* Be$_{0.5}$Zn$_{0.5}$SiN$_2$ (space group Pna2$_1$, no. 33), random substitutional alloy: r²SCAN volume 9.3 Å³/atom
* trirutile MgTa$_2$O$_6$: r²SCAN volume 11.4 Å³/atom; vs observed: volume 11.38 Å³/atom (diffraction)
* B3 ZnO: r²SCAN volume 11.8 Å³/atom; vs observed: ZnO (P63mc): volume 11.80 Å³/atom (diffraction)
* Fe$_{0.5}$Mn$_{0.5}$Si (space group P2$_1$3, no. 198), random substitutional alloy: r²SCAN volume 11.4 Å³/atom